DFT results

Crystal; Symmetry; Case; Method; Remark; Result; measured
MoOBrCl3; P1, triclinic; -; r²SCAN+rVV10; -; volume 23.7 Å³ per atom; -
NiPtBi2; P-3m1, trigonal; -; DFT-PBEsol; -; lowest optical phonon at the zone centre (negative if imaginary) 92.49 cm⁻¹; -
Sc2SbSe; P-6m2, hexagonal; -; DFT-PBEsol; -; "elastic constant C13 61.15 GPa; elastic constant C33 147.3 GPa; elastic constant C44 67.68 GPa; Poisson's ratio (Hill average) 0.254; longitudinal speed of sound in a polycrystal 5.069 km/s; transverse speed of sound in a polycrystal 2.911 km/s"; -
Ti3CuAl8; Imm2, orthorhombic; neutral Ti vacancy (site 2 of 3), 24-atom supercell, elemental reference states; DFT-PBEsol; -; formation energy 2.07 eV; -
ZrMnGe; I4/mmm, tetragonal; (100) face, film thickness 11.3 Å; r²SCAN+rVV10; -; net magnetic moment 1.18 μB per atom; -
Si2CGe; Pmm2, orthorhombic; neutral Ge vacancy (site 2 of 3), 48 atoms per supercell; DFT-r2SCAN; -; "mean outward shift of the defect site's first shell of neighbours -0.352 Å; largest shift of a host atom 0.444 Å"; -
InZr5N4; C2/m; -; PET-MAD-S 1.6 (machine-learned potential); -; "shear modulus (Hill average) 73.23 GPa; Young's modulus (Hill average) 189.7 GPa; highest zone-centre vibration of the computed cell 506.5 cm⁻¹; Poisson's ratio (Hill average) 0.295; longitudinal speed of sound in a polycrystal 6.034 km/s; transverse speed of sound in a polycrystal 3.255 km/s"; -
La3Bi2Te; Immm, orthorhombic; neutral interstitial Te, 30-atom supercell, elemental reference states; DFT-r2SCAN; -; formation energy 1.45 eV; -
TiTa2W2Mo4; C2/m, monoclinic; (100) face, film thickness 12.8 Å; DFT-HSE06; -; work function 4.30 eV; -
NaLiTe; Pnma, orthorhombic; (010) face, film thickness 11.4 Å; DFT-HSE06; -; "mean distance to the nearest neighbour 2.846 Å; distance between the film's outermost nuclei 9.240 Å; shortest distance between two atoms 2.698 Å"; -
PrRh2Si2; I4/mmm, tetragonal; -; DFT-HSE06; -; "density of states within about 0.2 eV of the Fermi level 0.301 states/eV per atom; spin polarisation near the Fermi level 3.62 %; largest spin moment on one atom 2.013 μB"; ordered moment = 2.99 μB (polycrystal, for Pr, neutron diffraction)
tantalum(IV) selenide; -; substitutional S impurity at the Se site in a sheet, 1 in every 24 substituted; DFT-PBEsol; -; work function 5.45 eV; -
BaPdP; I41md, tetragonal; (110) face, film thickness 12.4 Å; SCAN+rVV10; doubtful: it includes the strain energy of another functional's geometry; surface energy 0.79 J/m²; -
MgLaCu2Al; I-4m2; (100) surface, 8.3 Å film; HSEsol; doubtful: it includes the strain energy of another functional's geometry; surface energy 1.16 J/m²; -
Au7AgIn2Sb2; C2/m, monoclinic; substitutional Ge impurity at the Sb site, 1 in every 4 substituted; PET-OMat-S (machine-learned potential); -; substitution energy 0.24 eV; -
Ag2B2MnO6; R-3, rhombohedral; substitutional Ge impurity at the B site, 1 in every 8 substituted; OFR2; -; "net spin moment of the cell 13 μB; largest spin moment on one atom 3.671 μB"; -
Ti4Al7Ge; C2, monoclinic; intermediate pair configuration; DFT-r2SCAN; -; "density of states within about 0.4 eV of the Fermi level 0.463 states/eV per atom; interaction energy of the pair (negative for attraction) 0.088 eV"; -
Mg2CdZnSe4; I-42m, tetragonal; (100) face, film thickness 5.9 Å; DFT-r2SCAN; -; surface energy 1.08 J/m²; -
Sr2Zn2Sb2O; P63/mmc; B substituting for Zn, 1 in 12; DFT-r2SCAN; doubtful; "net spin moment of the cell 0.306 μB; largest spin moment on one atom 0.009 μB"; -
Rb3KAg2P2; Pm, monoclinic; neutral K-on-Rb antisite defect (site 1 of 3), 32-atom supercell, elemental reference states; DFT-PBEsol; -; formation energy -0.05 eV; -
GaB2P3; Cm, monoclinic; -; DFT-r2SCAN; -; "lattice constant a 17.83 Å; lattice constant b 3.389 Å; lattice constant c 5.704 Å"; -
ScIn3S6; R3, rhombohedral; -; DD-RSH-CAM; -; "computed widest gap near the Fermi level 2.503 eV; computed gap between filled and empty levels 2.503 eV"; -
CrPd2Au; P4/mmm, tetragonal; substitutional W impurity at the Cr site, 1 in every 8 substituted; r²SCAN+rVV10; doubtful: it includes the strain energy of another functional's geometry; substitution energy 0.59 eV; -
Ga3AlN3P; Pm, monoclinic; substitutional Zn impurity at the Ga site (site 1 of 3), 1 in every 12 substituted; DFT-HSE06; doubtful: it includes the strain energy of another functional's geometry; substitution energy 0.88 eV; -